BaGd2CoO5 (Immm): calculated and measured properties

### Volume
| source | value | notes |
|---|---|---|
| measured | 14.26 Å³/atom | diffraction |
| r2SCAN+U | 14.27 Å³/atom | calculated |
| DFT (PBE) | 14.3 Å³/atom | calculated |